DFT results

We ran r2SCAN+rVV10 on a film of orthorhombic BaTiO$_3$(100) on CoAl$_2$O$_4$(100) and found that its interface separation energy is 2.31 J/m2, its shortest interatomic distance across the interface is 1.76 angstrom and its potential step due to the interface dipole is -0.0656 eV. When Al$_4$CO$_4$(110) with a hexagonal GaN(10$\bar{1}$0) overlayer is calculated with r2SCAN+rVV10 with HSE06 band edges, the valence band offset of GaN with respect to Al$_4$CO$_4$ is 0.0993 eV and the conduction band offset of GaN with respect to Al$_4$CO$_4$ is -1.91 eV. We ran r2SCAN+rVV10 with HSE06 band edges on F-43m YNiBi(110) on F-43m YPtSb(110) and found that its valence band offset of YNiBi with respect to YPtSb is -0.303 eV and its conduction band offset of YNiBi with respect to YPtSb is -0.726 eV. When a film of tetragonal ZrO$_2$(001) on TcP$_3$(100) is calculated with r2SCAN+rVV10, the interface separation energy is 1.15 J/m2, the shortest interatomic distance across the interface is 1.63 angstrom and the potential step due to the interface dipole is -0.820 eV. When a film of Pd$_3$Sn(111) on BAs(111)A, lattice match 3 is calculated with r2SCAN+rVV10, the shortest interatomic distance across the interface is 2.13 angstrom and the potential step due to the interface dipole is 0.513 eV. When a film of CaCO$_3$(10$\bar{1}$4) on SnWO$_4$(010), lattice match 3 is calculated with r2SCAN+rVV10, the interface separation energy is 0.280 J/m2, the shortest interatomic distance across the interface is 2.37 angstrom and the potential step due to the interface dipole is -0.451 eV. We ran r²SCAN on MgPd$_{11}$P$_2$ (P4/mmm) (partner: Cu(001), face: (0 0 1)) and found that its work of adhesion at the interface with Cu(001) calculated with the r2SCAN functional is 3.27 J/m2 and its wetting ratio W$_{ad}$/2γ with Cu(001) (r²SCAN) is 0.94. When ScTi14Re5OsB18 (Amm2) is calculated with r²SCAN, the work of adhesion at the interface with Cu(111) calculated with the r2SCAN functional is 3.58 J/m2 and the wetting ratio W$_{ad}$/2γ with Cu(111) (r²SCAN) is 1.14. We ran HSE06 with r2SCAN's spin-orbit shift on Mo0.5W0.5Se2 on HfS2 and found that its theoretical band gap E$_g$ of HfS$_2$ is 2.01 eV and its theoretical band gap E$_g$ of Mo$_{0.5}$W$_{0.5}$Se$_2$ is 1.76 eV. When HgGa$_2$O$_4$ (Fd$\bar{3}$m) is calculated with derived from HSE06 and from an estimate of the branch point (r2SCAN+rVV10), the shifted charge neutrality level (CNL) relative to the CBM is 0.86 eV. We ran r2SCAN+rVV10 on a film of ilmenite-type CaSnO$_3$(01$\bar{1}$2) on GaS(0001), lattice match 2 and found that its interface separation energy is 0.354 J/m2, its shortest interatomic distance across the interface is 3.04 angstrom and its potential step due to the interface dipole is 0.0815 eV. We ran r2SCAN+rVV10 on a film of SrWO$_4$(001) on Ge(100) and found that its interface separation energy is 0.644 J/m2, its shortest interatomic distance across the interface is 2.03 angstrom and its potential step due to the interface dipole is -1.53 eV. We ran r2SCAN+rVV10 on a film of VH$_2$(110) on ZnAl$_2$Te$_4$(001) and found that its shortest interatomic distance across the interface is 1.91 angstrom and its potential step due to the interface dipole is -0.913 eV. When a RuO$_2$(110) contact to ZnF$_2$(110) is calculated with r2SCAN+rVV10 with HSE06 band edges (remark: this method failed a lab check: a barrier's change between two metals on one substrate), the Φ$_{Bn}$ is 2.51 eV and the Φ$_{Bp}$ is 3.65 eV. Experimentally, SiO2 (P42/mnm) has an optical gap of 8.75 eV (single crystal, 290 K, optical absorption threshold). We ran r²SCAN on beta-tridymite SiO2 (P63/mmc) and found that its theoretical smallest direct band-gap energy E$_g$,dir is 6.06 eV. When a film of β-W(100) on MgSb$_2$O$_6$(001) is calculated with r2SCAN+rVV10 (remark: this method failed a lab check: work of separation), the interface separation energy is 4.52 J/m2. We ran r2SCAN+rVV10 on a film of AuSn$_4$(010) on CdZnTe$_2$(100) [zincblende (110)] and found that its shortest interatomic distance across the interface is 2.86 angstrom and its potential step due to the interface dipole is -0.331 eV. We ran r²SCAN on the (11-2) surface of LaYScAlO6 (Pc) and found that its γ$_{surf}$ is 1.36 J/m2. When the (10$\bar{1}$0) facet of TaNbN$_2$ (P$\bar{6}$m2) is calculated with r²SCAN, the γ$_{surf}$ is 2.98 J/m2. We ran r2SCAN+rVV10 on a film of KI(100) on GeAsSe(001) and found that its interface separation energy is 0.215 J/m2, its shortest interatomic distance across the interface is 3.77 angstrom and its potential step due to the interface dipole is -0.133 eV. We ran r2SCAN+rVV10 with HSE06 band edges on Ni(111) on CaZrO3(001) (orthorhombic perovskite structure) and found that its Φ$_{Bn}$ is 2.09 eV. When a film of GaP(110) on cubic LaAlO$_3$(110), lattice match 2 is calculated with r2SCAN+rVV10, the interface separation energy is 0.692 J/m2, the shortest interatomic distance across the interface is 1.70 angstrom and the potential step due to the interface dipole is 1.49 eV. We ran r2SCAN+rVV10 with HSE06 band edges on an Al(100) contact to CoCr$_2$O$_4$(110) (remark: this method failed a lab check: a barrier's change between two metals on one substrate) and found that its Φ$_{Bn}$ is 1.56 eV and its Φ$_{Bp}$ is 2.30 eV. When the (131) facet of Ta$_5$B$_6$ (Cmmm) is calculated with r²SCAN, the γ$_{surf}$ is 2.94 J/m2.